First-principles data

According to DFT-PBEsol, CsRbMnHgF6 (P4/nmm) has a V/N of 19 Å^3/atom.

At the DFT-PBE level, HfZrTi2Si8 (Cm, no. 8) (ε_biax = +0.8% in the (001) plane) shows a V/N of 16 Å^3/atom.

According to rigid-ion Morse (force field), rutile SnO2 (P42/mnm, no. 136) (ε_biax = +2.4% in the (001) plane) has a V/N of 12 Å^3/atom. Experiment gives unstrained SnO2 (P42/mnm) a volume of 11.91 Å³/atom (diffraction).

At the GFN1-xTB (tight binding) level, Si3Ge2Sn (Imm2, no. 44) (ε_biax = +1% in the (001) plane) shows a V/N of 24 Å^3/atom.

According to MACE-MPA-0 (machine-learned potential), Sr4ScNbS8 (C2/m, no. 12) has a V/N of 26 Å^3/atom.

According to DFT-PBEsol, TiSn3Te8 (R-3m) has a V/N of 30 Å^3/atom.

At the DFT (LDA) level, MoO3-II (P21/m, no. 11) ([010] axis strained uniaxially by -0.5%) shows a V/N of 12 Å^3/atom. When unstrained MoO3 (Pnma) is measured, the volume is 12.68 Å³/atom (293 K, diffraction).

At the DFT (LDA) level, GeSc2Se2Te2 (R-3m, no. 166) (external pressure of 3 GPa) shows a V/N of 25 Å^3/atom.

According to DFT-PBEsol, rock-salt YAs (Fm-3m, no. 225) has a V/N of 24 Å^3/atom. In experiments on it, the volume is 24.21 Å³/atom (diffraction).

At the DFT-PBE level, Ag3ScF2Cl4 (I4/mmm, no. 139) shows a V/N of 29 Å^3/atom.

At the PET-MAD-S 1.6 (machine-learned potential) level, HgSnSeTe (P4/mmm, no. 123) shows a V/N of 28 Å^3/atom.

At the PBE+U level, NaMnO2 (P-1, no. 2) shows a V/N of 11 Å^3/atom. In the lab, NaMnO2 (C2/m) shows a volume of 10.70 Å³/atom (diffraction).

At the rev-vdW-DF2 level, PbSiCSn (P3m1, no. 156) shows a V/N of 22 Å^3/atom.

According to DFT-PBE, TbFeGe (P-6m2, no. 187) has a V/N of 19 Å^3/atom.

According to PET-OMat-S (machine-learned potential), Mg6CdFeO8 (P4/mmm) (-0.5% biaxial strain in the (001) plane) has a V/N of 10 Å^3/atom.

At the PBE+U level, Rb4SrNi3F12 (R-3m, no. 166) shows a V/N of 17 Å^3/atom.

According to GFN1-xTB (tight binding), Ge3Sn (P-4m2, no. 115) (ε_biax = -2% in the (100) plane) has a V/N of 26 Å^3/atom.

According to SevenNet-l3i5 (machine-learned potential), CrFe2 (Fmmm, no. 69) (remark: doubtful: it relaxed to a cell whose proportions differ from the given one's by over 8%) has a V/N of 11 Å^3/atom.

At the EAM (force field) level, L12 AuCu3 ([001] axis strained uniaxially by +2%) shows a V/N of 13 Å^3/atom. When unstrained AuCu3 (Pm-3m) is measured, the volume is 13.08 Å³/atom (diffraction).

According to DFT-PBEsol, RbFeCl3 (P63/mmc, no. 194) (ε_biax = -1% in the (0001) plane) has a V/N of 24 Å^3/atom.

According to DFT-PBEsol, PtIn2 (Fm-3m, no. 225) has a V/N of 22 Å^3/atom. In experiments on it, the volume is 21.48 Å³/atom (diffraction).

At the MACE-MPA-0 (machine-learned potential) level, cubic perovskite BaNbO3 shows a V/N of 14 Å^3/atom. In the lab, it shows a volume of 13.18 Å³/atom (diffraction).

According to DFT (LDA), NaMgHBr2 (Pmmm, no. 47) (external pressure of 5 GPa) has a V/N of 18 Å^3/atom.

At the GFN1-xTB (tight binding) level, Ga6N5P (Cm, no. 8) shows a V/N of 15 Å^3/atom.